We ran MACE-MPA-0 (machine-learned potential) on a (11-20)-oriented surface of TaNbC [P3m1, #156] (9.3 Å film) and found that its surface energy is 2.93 J/m2.

We ran PBEsol on NiMn [R-3m] (remark: doubtful) and found that its formation energy is 0.06 eV/atom.

Experiment gives undoped LiNbO3 (R3c) an optical gap of 3.8 eV (optical absorption). We ran HSE06@PBE on the point defect Ta$_{Nb}$ in ferroelectric lithium niobate (1 in 8) and found that its calculated widest gap near the Fermi level is 5.471 eV and its calculated gap between filled and empty levels is 5.471 eV.

When the (001) surface of orthorhombic BaCl2 [Pnma] (4.7 Å film) is calculated with PBE0@PBE, the electron affinity is 1.35 eV.

When the neutral point defect Cl$_{i}$ in vacancy-ordered double perovskite cesium hexachloromolybdate(IV) [Fm-3m, #225] (36-atom cell, from the pure elements) is calculated with PBE, the formation energy is 0.80 eV.

When the neutral point defect V$_{Ge}$ (site 3 of 4) in Ge$_{4}$STe$_{3}$ [Pm, #6] (32-atom cell, from the pure elements) is calculated with MACE-MPA-0 (machine-learned potential), the formation energy is 0.12 eV.

We ran PBE on a (010)-oriented surface of W$_{3}$MoSi$_{8}$ [Cmmm, #65] (7.9 Å film) and found that its density of states within about 0.2 eV of the Fermi level is 0.558 states/eV per atom.

We ran optB86b-vdW on Ti$_{2}$HfCN$_{2}$ [Imm2, #44] and found that its density of states within about 0.2 eV of the Fermi level is 0.368 states/eV per atom.

We ran HSE06 on the neutral point defect V$_{N}$ (site 4 of 6) in InGa$_{3}$Al$_{2}$N$_{6}$ [Pm, #6] (24-atom cell) and found that its calculated widest gap near the Fermi level is 1.909 eV and its calculated gap between filled and empty levels is 0.000 eV.

When MoSSe (P3m1) is measured, the band gap is 1.96 eV (film, 1 layer, 13 K, scanning tunnelling spectroscopy). When MoSSe [P-6m2, #187] is calculated with PBEsol, the calculated widest gap near the Fermi level is 0.644 eV and the calculated gap between filled and empty levels is 0.644 eV.

We ran PBE on the (100) surface of CdZn4SSe4 [Imm2] (6.1 Å film) and found that its mean distance to the nearest neighbour is 2.410 Å, its distance between the film's outermost nuclei is 4.392 Å and its shortest distance between two atoms is 2.280 Å.

In experiments on bulk BAs (F-43m), the smallest direct gap is 4.12 eV (298 K, ellipsometry). We ran HSE06@PBE on an isolated sheet of BAs (boron arsenide) [P3m1, #156] (1 layer) and found that its calculated smallest direct gap is 1.192 eV.

We ran RPBE on a (110)-oriented surface of MgMnN$_{2}$ [I-42d, #122] (9.6 Å film) (remark: doubtful: it includes the strain energy of another functional's geometry) and found that its surface energy is 1.21 J/m2.

When a (100)-oriented surface of TiNbSi$_{2}$ [Immm, #71] (3.6 Å film) is calculated with PBE, the mean distance to the nearest neighbour is 2.543 Å, the distance between the film's outermost nuclei is 1.924 Å and the shortest distance between two atoms is 2.534 Å.

We ran HSE06@PBE on a sheet of Sb2SeTe2 [Pm] (2 layers) (remark: doubtful) and found that its ionization energy is 5.02 eV.

When a (001)-oriented surface of HgSb$_{4}$ [P2$_{1}$/c, #14] (9.5 Å film) is calculated with PBEsol, the work function is 4.45 eV.